First-principles data

Pd5RuGe3 [Amm2] by PET-OMat-S (machine-learned potential) -> G_Hill 36.63 GPa, isotropic Young's modulus in the Voigt–Reuss–Hill (VRH) scheme 101.9 GPa, Poisson's ratio (Hill) 0.391, longitudinal acoustic velocity (polycrystalline average) 4.471 km/s, S-wave velocity of the polycrystalline material 1.894 km/s, elastic Debye temperature θ_D 256.4 K
Ag3Sn [Pm-3m] by PET-MAD-S 1.6 (machine-learned potential) -> G_Hill 16.75 GPa, isotropic Young's modulus in the Voigt–Reuss–Hill (VRH) scheme 46.59 GPa, elastic constant C11 87.37 GPa, elastic constant C12 63.19 GPa, elastic constant C44 20.83 GPa [experiment: Ag3Sn (Pmmn): Young's modulus 78.9 GPa (nanoindentation)]
galena (PbS) [Fm-3m] by PBEsol -> G_Hill 32.91 GPa, isotropic Young's modulus in the Voigt–Reuss–Hill (VRH) scheme 83.44 GPa, elastic constant C11 148.8 GPa, elastic constant C12 15.39 GPa, elastic constant C44 19.63 GPa [experiment: shear modulus 31.9 GPa (galena, 298 K, isotropic average), Young's modulus 71.5 GPa (galena), C11 126.1 GPa (rock salt, 300 K), C12 29.8 GPa (galena, single crystal, 298 K), C44 23 GPa (300 K)]
wurtzite CdSe [P63mc] by BLYP -> G_Hill 14.49 GPa, isotropic Young's modulus in the Voigt–Reuss–Hill (VRH) scheme 38.73 GPa, elastic constant C11 60.27 GPa, elastic constant C12 31.92 GPa, elastic constant C13 25.25 GPa [experiment: shear modulus 15.3 GPa, Young's modulus 50 GPa, C11 70.46 GPa (hexagonal, single crystal, 298 K), C12 45.2 GPa, C13 39.3 GPa (single crystal, 298 K)]